First-principles data

AM05 predicts that L12 Fe3Ni (at 3 GPa) has a net magnetic moment μ of 1.44 Bohr magnetons per atom.
PBE+U predicts that NaAg2FeO3 (P42/mnm) has a net magnetic moment μ of 0.00 Bohr magnetons per atom.
Experiment gives unstrained Ni0.75Pt0.25 (alloy) a saturation moment per atom of 0.44 μB. DFT (LDA) gives PtNi3 (Pmmm) (+2.4% uniaxial strain along [010], other dimensions held) a net magnetic moment μ of 0.54 Bohr magnetons per atom.
When Y2Co12As7 (P63/m) is measured, the saturation moment per atom is 0.18 μB (powder, 1.8 K, SQUID magnetometry at 7 T). DFT-PBE gives Y2Co12As7 (P-6) a net magnetic moment μ of 0.28 Bohr magnetons per atom.
vdW-DF-C09 predicts that VReS2Te2 (P-6m2) (on the lattice of MoReS2Te2) has a net magnetic moment μ of 0.11 Bohr magnetons per atom.
DFT-r2SCAN gives K2NiF5 (C2/m) a net magnetic moment μ of 0.00 Bohr magnetons per atom.
DFT-PBE predicts that Fe2Ni (P-3m1) has a net magnetic moment μ of 1.94 Bohr magnetons per atom.
DFT-PBEsol predicts that MnFePtNi9 (P4mm) (+2% biaxial strain in the (110) plane) has a net magnetic moment μ of 1.01 Bohr magnetons per atom.
DFT-PBEsol predicts that HgMnTe2 (Cm) has a net magnetic moment μ of 0.00 Bohr magnetons per atom.
WC gives SrCaRu2O6 (Imm2) (+1% uniaxial strain along [100]) a net magnetic moment μ of 0.36 Bohr magnetons per atom.
DFT-r2SCAN predicts that PbCoTaO5 (C2/c) has a net magnetic moment μ of 0.00 Bohr magnetons per atom.
DFT-PBE predicts that MnFe2PdAs8 (P2/m) has a net magnetic moment μ of 0.14 Bohr magnetons per atom.